Within GGA-PBE, WZr$_2$MoSe$_8$ (space group Pmm2) is found to have a density of electronic states g(E) within roughly 0.4 eV on either side of the Fermi level of 0.562 states/eV per atom. Within GGA-PBEsol, rock-salt ZrC is found to have an a of 4.671 Å, a D$_{calc}$ of 6.728 g/cm3, an average nearest-neighbor distance ⟨d$_{NN}$⟩ of 2.336 Å and an average distance from Zr to its 6 nearest neighbors of 2.336 Å. In experiments on it, a = 4.693 Å and the density is 6.46 g/cm³ (fcc). Within GGA-PBEsol, the (11-20) surface of NaMoSO (space group R3m) (7.6 Å film) is found to have a work function φ of 2.73 eV. A neutral O vacancy in CsAgO (space group I4/mmm) (36-atom cell, from the pure elements) was studied in GGA-PBE, where its energy of formation equals 2.62 eV. A 2D sheet of GeBiSbSe$_4$ was studied in GGA-PBE (remark: doubtful), where its work function φ equals 5.57 eV. A neutral Sr vacancy in Sr2ZrTiO6 (space group I4/m) (40-atom cell) was studied in GGA-PBEsol (remark: doubtful), where its total magnetic moment per cell equals 0.437 μ_B and its largest atomic spin magnetic moment equals 0.032 μ_B. A neutral H interstitial in LiF (space group I4/mmm) (under +0.5% of biaxial strain in the (001) plane, 32-atom cell) was studied in r²SCAN, where its total magnetic moment per cell equals 1 μ_B and its largest atomic spin magnetic moment equals 0.260 μ_B. Within GGA-PBE, Ge$_2$Si (1 0 0) (space group Pmn2$_1$) (8.0 Å thick hydrogen-passivated film) is found to have a CBM depth below vacuum of 3.34 eV. ScInAl$_2$O$_6$ (space group Imm2) was studied in SevenNet-l3i5 (machine-learned potential), where its heat of formation equals -2.69 eV atom⁻¹. Mn$_{Sn}$ (site 2 of 2) in SnGe$_2$ (space group P3m1) (1-in-8 replacement) was studied in GGA-PBE (remark: doubtful: it includes the strain energy of another functional's geometry), where its ΔE$_{sub}$ equals 1.38 eV. Within GGA-PBE, S$_{P}$ (next to 6 Nb) in TaNb$_3$AsP$_3$ (space group Pmm2) (8.33% S substitution) (remark: doubtful: the average over energy may be far from the value at the Fermi level itself, and can even change the other way) is found to have a density of electronic states g(E) within roughly 0.4 eV on either side of the Fermi level of 0.260 states/eV per atom. Within GGA-PBEsol, Pb substituting for Bi (site 1 of 2) in a sheet of Bi2InSbTe6 (1 in 4) (remark: doubtful: the moment doesn't fit the electron count, so bands are partly filled on this k-mesh) is found to have a total magnetic moment per cell of 0.759 μ_B and a largest atomic spin magnetic moment of 0.051 μ_B.